DFT results

WMoCSi (P3m1, No. 156)
functional: DFT-r2SCAN
atomic volume: 12.5 Å³ per atom

ThCr2Si2-type BaRh2As2
functional: DFT-r2SCAN
atomic volume: 21.4 Å³ per atom

Sc3PbC (Pm-3m)
functional: rev-vdW-DF2
atomic volume: 18.8 Å³ per atom

antifluorite Na2O
functional: DFT-PBEsol
atomic volume: 14.1 Å³ per atom
experimental value: volume 14.25 Å³/atom (diffraction)

InBN2 (P-4m2), -3% biaxial strain in the (001) plane
functional: PET-OMat-S (machine-learned potential)
atomic volume: 9.8 Å³ per atom

B2 ScCd (Pm-3m, No. 221)
functional: AM05
atomic volume: 20.9 Å³ per atom

zinc-blende ZnS (F-43m, No. 216), -1.2% isotropic strain within the (001) plane
functional: DFT-PBEsol
atomic volume: 19.0 Å³ per atom
experimental value: unstrained ZnS (F-43m): volume 19.84 Å³/atom (diffraction)

wurtzite GaN (P63mc, No. 186)
functional: GFN1-xTB (tight binding)
atomic volume: 13.0 Å³ per atom
experimental value: volume 11.52 Å³/atom (diffraction)

wurtzite InN (P63mc, No. 186), +1.2% isotropic strain within the (0001) plane
functional: PET-OMat-S (machine-learned potential)
atomic volume: 16.3 Å³ per atom
experimental value: unstrained InN (P63mc): volume 15.39 Å³/atom (diffraction)

ZnCdS2 (P-4m2)
functional: Stillinger-Weber (force field)
atomic volume: 22.2 Å³ per atom

α-Li2O
functional: DFT-PBEsol
atomic volume: 8.0 Å³ per atom
experimental value: volume 8.23 Å³/atom (diffraction)

B6As (R-3m)
functional: PET-OMat-S (machine-learned potential)
atomic volume: 9.3 Å³ per atom